Simulation summary

With HSE06 hybrid DFT, we obtain for rhombohedral OsTlBr6 (R-3m) (+1.5% uniaxial strain along [11-20], other dimensions held) a magnetization M of 0.00 Bohr magnetons per atom.

With DFT (PBEsol), we obtain for cubic MnCo2In (Fm-3m) a magnetization M of 1.08 Bohr magnetons per atom.

With r2SCAN meta-GGA, we obtain for Sc4CoCu3 (P4/mmm) (-3.6% biaxial strain in the (001) plane, other dimensions held) (remark: doubtful) a magnetization M of 0.06 Bohr magnetons per atom.

With optB88-vdW, we obtain for tetragonal Cs3RhO4 (I4/mmm) a magnetization M of 0.25 Bohr magnetons per atom.

With r2SCAN meta-GGA, we obtain for orthorhombic Cu3InO6 (Cmmm) a magnetization M of 0.39 Bohr magnetons per atom.

With r2SCAN meta-GGA, we obtain for hexagonal MnP2 (manganese diphosphide) (P6/mmm) (remark: not the ground state) a magnetization M of 0.00 Bohr magnetons per atom.

With r2SCAN meta-GGA, we obtain for trigonal HfV2C2 (P3m1) (on the lattice of HfTi2C2) a magnetization M of 0.30 Bohr magnetons per atom.

Calculations on monoclinic MnIrO4 (P2_1) (on the lattice of MnCoO4) with HSE06+D3(BJ) (remark: doubtful) yield a magnetization M of 0.33 Bohr magnetons per atom.

With r2SCAN meta-GGA, we obtain for monoclinic FeCoPtNi (P2/m) a magnetization M of 1.46 Bohr magnetons per atom. When Fe0.25Co0.25Ni0.25Pt0.25 (alloy, Fm-3m) is measured, the saturation moment per atom is 1.456 μB (50 K, isothermal magnetization curve).

Calculations on cubic RhCoAl2 (Pm-3m) with DFT (PBEsol) yield a magnetization M of 0.04 Bohr magnetons per atom.

With r2SCAN meta-GGA, we obtain for TiCoIrCu (P4222) (on the lattice of TiCoIrAl) (remark: doubtful) a magnetization M of 0.29 Bohr magnetons per atom.

With r2SCAN meta-GGA, we obtain for MnV5B8 (C2) (-1.5% biaxial strain in the (100) plane) a magnetization M of 0.16 Bohr magnetons per atom.

Calculations on tetragonal CaCrRh2 (P4/mmm) (at 6 GPa) with OFR2 yield a magnetization M of 0.56 Bohr magnetons per atom.

Calculations on RhAg3Pd2 (P4/mmm) with DFT (PBEsol) yield a magnetization M of 0.12 Bohr magnetons per atom.

Calculations on tetragonal Ta2Co3NiSi4 (P-4m2) (on the lattice of Hf2Co3NiSi4) with vdW-DF-cx yield a magnetization M of 0.07 Bohr magnetons per atom.

With HISS, we obtain for rhombohedral AgNi2IO6 (R3) (-2% biaxial strain in the (0001) plane) (remark: not the ground state) a magnetization M of 0.40 Bohr magnetons per atom.

Calculations on tetragonal VNi2Si2 (I4/mmm) with WC yield a magnetization M of 0.21 Bohr magnetons per atom.

Calculations on PtNiF2 (R-3m) with DFT-LDA yield a magnetization M of 0.50 Bohr magnetons per atom.

Calculations on rhombohedral MnBr3 (manganese(III) bromide) (R-3) (spins alternating (0001) planes) with vdW-DF-cx yield a magnetization M of 0.00 Bohr magnetons per atom.

Calculations on wurtzite manganous sulfide (at 1.5 GPa) with DFT (PBEsol) (remark: not the ground state) yield a magnetization M of 2.40 Bohr magnetons per atom.

Calculations on tetragonal MnGa2Se4 (manganese selenogallate) (I-4) with HSE06 hybrid DFT yield a magnetization M of 0.71 Bohr magnetons per atom.

With r²SCAN+rVV10, we obtain for monoclinic Fe5Si (C2/m) (spins ferromagnetic) a magnetization M of 2.07 Bohr magnetons per atom.

Calculations on monoclinic Ni7Cu3 (C2/m) with DFT (PBEsol) yield a magnetization M of 0.31 Bohr magnetons per atom. In experiments on Cu0.3Ni0.7 (alloy), the saturation moment per atom is 0.17 μB (150 K, 23.4 nm thick film, at 4.5 kOe, polarized neutron reflectometry).

Calculations on tetragonal MnAl (manganese aluminum) (P4/mmm) (spins parallel) with WC yield a magnetization M of 1.15 Bohr magnetons per atom.

Calculations on cubic Cu4As6N12O (I-43m) (at 9 GPa) with r2SCAN meta-GGA yield a magnetization M of 0.17 Bohr magnetons per atom.

Calculations on FePb4 (P4/mcc) (on the lattice of FeSn4) with DFT-LDA yield a magnetization M of 0.00 Bohr magnetons per atom.

With HSE06 hybrid DFT, we obtain for triclinic Co2Cu2Ni (P1) a magnetization M of 0.89 Bohr magnetons per atom.

With HLE17, we obtain for tetragonal Sr2FeAsO6 (I4/m) (spins ferromagnetic) a magnetization M of 0.50 Bohr magnetons per atom.

With BEEF-vdW, we obtain for tetragonal Ba2WCuO6 (I4/mmm) (-1% biaxial strain in the (001) plane) a magnetization M of 0.10 Bohr magnetons per atom.

Calculations on trigonal TaTi5C4 (P3m1) with r2SCAN meta-GGA yield a magnetization M of 0.10 Bohr magnetons per atom.

With HSE06 hybrid DFT, we obtain for FeB (Pnma) (spins up-down-up-down) a magnetization M of 0.00 Bohr magnetons per atom. Experiment gives FeB (FeB type, Pnma) a saturation moment per atom of 0.56 μB (bulk magnetic measurements).

Calculations on orthorhombic Ti3VO8 (Immm) (+1.5% biaxial strain in the (100) plane, other dimensions held) with DFT (PBEsol) yield a magnetization M of 0.08 Bohr magnetons per atom.